Simulation summary

With rev-vdW-DF2, we obtain for trigonal mercury indium sulfide (Hg₃In₂S₆) in P3m1, #156 a ΔHf of -0.3 eV per atom.
Calculations on Sc2CO in R-3m with LDA yield a mean density of states in a window of roughly ±0.2 eV centred on EF of 0.085 states/eV per atom.
With rev-vdW-DF2, we obtain for rhombohedral zirconium nitride iodide (ZrNI) in R3̄m, #166 (ε_biax = -0.5% in the (0001) plane) a computed minimum direct band gap of 1.777 eV.
With PBE+U, we obtain for rhombohedral LaNi₃B₄O₁₂ in R32, #155 a ΔHf of -2.3 eV per atom.
Calculations on tetragonal ordered In₀.₅Al₀.₅Sb in P4̄m2, #115 (ε_biax = +1% in the (110) plane) with MACE-MPA-0 (machine-learned potential) yield a strain energy of 1.109 meV atom⁻¹ and a mean in-plane normal stress in the tension-positive convention of 0.538 GPa.
With GGA-PBEsol, we obtain for monoclinic intermetallic AuCu₃Sn₄ in P2/m, #10 (+1.5% biaxial strain in (001), no Poisson relaxation) (remark: doubtful) a strain energy of 4.948 meV atom⁻¹.
Calculations on orthorhombic GaB₃SbAs₃ in Ima2, #46 (Cm atomic arrangement with 42% mixed pairs) with MACE-MPA-0 (machine-learned potential) yield a ΔHf of 0.2 eV per atom.
With SevenNet-l3i5 (machine-learned potential), we obtain for tetragonal lead tin zirconium oxide (Pb₂SnZrO₆) in P4/mmm, #123 a ΔHf of -1.9 eV per atom.
Calculations on orthorhombic calcium lead hafnium oxide (CaPbHf₂O₆) in Pmm2, #25 with HSE06@PBE yield a computed minimum direct band gap of 4.709 eV.
Calculations on orthorhombic ordered InTe₀.₅Se₀.₂₅S₀.₂₅ in Fmm2, #42 (ε_biax = -1% in the (010) plane) with GGA-PBEsol yield a cell length a of 6.812 angstrom, a lattice parameter b of 11.46 angstrom, a lattice parameter c of 11.38 angstrom, a density ρ of 6.175 g/cm³, a nearest-neighbor distance averaged over all atoms of 2.811 angstrom and a shortest Se nearest-neighbour distance of 2.633 angstrom.
Experimentally, Hf (P63/mmc) has a volume of 22.38 Å³/atom (diffraction). With optB88-vdW, we obtain for Hf in Fm-3m an atomic volume of 22 Å^3/atom.
With GFN1-xTB (tight binding), we obtain for tetragonal In₃P₂As in I4̄m2, #119 an incompressibility of 62 GPa.